Calculated properties

crystal	space group	method	cell volume per atom [A^3/atom]	measured
Co2Si	P63/mmc	PET-OMat-S (machine-learned potential)	10.7	Co2Si (Pnma): volume = 10.89 Å³/atom (diffraction)